PET-MAD-S 1.6 (machine-learned potential) run on SrCuZn2Ga (space group Imm2) finished: cell volume per atom = 19.3 A^3/atom
MACE-MPA-0 (machine-learned potential) run on CoCu6 (space group R-3) finished: cell volume per atom = 11.9 A^3/atom
DFT (r2SCAN) run on Ti3AlP (space group Cmcm) finished: cell volume per atom = 16.7 A^3/atom
SevenNet-0 (machine-learned potential) run on beta-Ga2O3 (space group C2/m) finished: cell volume per atom = 11.0 A^3/atom; vs experiment: volume 10.44 Å³/atom (273 K, diffraction)
DFT (r2SCAN) run on In6Al2Sb5PAs2 (space group Imm2) finished: cell volume per atom = 30.7 A^3/atom
SCAN+rVV10 run on La3Li3Bi4 (space group I-43d) finished: cell volume per atom = 26.2 A^3/atom
EAM (force field) run on Ta6PdPt (space group Pm-3) finished: cell volume per atom = 18.2 A^3/atom
DFT (PBEsol) run on Ba5Zn4Ga (space group P4/mmm) finished: cell volume per atom = 31.8 A^3/atom
SevenNet-0 (machine-learned potential) run on La2Al2PbGe3 (space group P3m1) finished: cell volume per atom = 25.6 A^3/atom
DFT (PBEsol) run on Ca2Y4Au4ZnAgIn6 (space group Imm2) finished: cell volume per atom = 22.2 A^3/atom
r2SCAN+D3(BJ)-ATM run on SnTe5 (space group P2/m) finished: cell volume per atom = 32.3 A^3/atom
DFT (PBEsol) run on Cu2HgSnS4 (space group I-42m) finished: cell volume per atom = 21.0 A^3/atom